DFT results

La3 Yb1 (Pm-3m)
functional: PBEsol with the coupling to phonons
linear specific heat coefficient: 27.44 mJ/(mol K²)

Au1 F4 Li1 (I4/mcm)
functional: r2SCAN+rVV10
remark: without LO-TO splitting
maximum zone-center phonon frequency (no LO-TO splitting): 590 cm-1

CdI2-type RhTe2
functional: r2SCAN+rVV10
current spin polarisation (positive for majority spin): 0.0 %
r.m.s. velocity on the Fermi surface: 7.01 10⁵ m/s
smallest unscreened plasma frequency for any polarisation direction: 4.31 eV
ρ × λ: 12.8 10⁻¹⁶ Ω m²
ρλ figure of merit along the optimum axis: 11.0 10⁻¹⁶ Ω m²
resistivity × electron MFP, worst axis: 19.4 10⁻¹⁶ Ω m²

Cu1 Li1 Se4 W1 (I222)
functional: r2SCAN+D4
average electron effective mass: 1.09 m_e

tetragonal Ba2YCu3O6
functional: r2SCAN+rVV10
V/N: 14 Å³/atom
experiment: volume = 14.75 Å³/atom (diffraction)

As1 B1 O4 Zn4 (I-4)
functional: r2SCAN
magnetic moment per atom: 0.0 Bohr magnetons per atom

Cl6 Li3 Tl1 (C2/m)
functional: r2SCAN+rVV10
V/N: 21 Å³/atom

SbAsBr6 (R3)
functional: r2SCAN+D3
V/N: 35 Å³/atom